Computed values

With r2SCANh, we obtain for ordered Mg0.5Hg0.5S (No. 26) a calculated E_gap of 2.20 eV.

With r2SCAN meta-GGA, we obtain for BaPdAsO6 (No. 149) a calculated E_gap of 0.00 eV.

With DFT-LDA, we obtain for AlB2P3 (No. 156) (at a pressure of 7.5 GPa) a density of states within about 0.4 eV of the Fermi energy of 0.162 states/eV per atom.

With r2SCAN meta-GGA, we obtain for BaPtAu4 (Cmmm) (at 2 GPa) (remark: without LO-TO splitting) a highest Γ-point phonon frequency of 180 cm^-1.

Calculations on HfWCu (No. 129) with PET-MAD-S 1.6 (machine-learned potential) (remark: without LO-TO splitting) yield a highest Γ-point phonon frequency of 185 cm^-1.

With PET-MAD-S 1.6 (machine-learned potential), we obtain for Cs4GaI5 (No. 79) a cell volume per atom of 54.5 Å3/atom.

With DFT-LDA, we obtain for orthorhombic germanium monosulfide (No. 62) (+1.6% [001] uniaxial strain, lateral dimensions fixed) (remark: doubtful: it relaxed to a cell whose proportions differ from the given one's by over 8%; without LO-TO splitting) a highest Γ-point phonon frequency of 316 cm^-1.

Calculations on BaSr2MgSi2O8 (P-3m1) (on the lattice of BaCa2MgSi2O8) with CAM-B3LYP yield a calculated minimum direct energy gap of 10.46 eV.

Calculations on Mg5In (No. 189) with OFR2 yield a cell volume per atom of 21.8 Å3/atom.

Calculations on Cu2SiS3 (No. 36) (+2.25% (010) biaxial strain) with HSE06 hybrid DFT yield a calculated minimum direct energy gap of 2.506 eV. Experiment gives unstrained Cu2SiS3 (Cc) a band gap of 2.56 eV (powder).

With HSE06 hybrid DFT, we obtain for LaNi2BiC (No. 63) a calculated E_gap of 0.00 eV.

Calculations on SrMoF6 (No. 149) (-0.8% (11-20) biaxial strain) with BLYP yield a magnetization M of 0.25 μ_B/atom.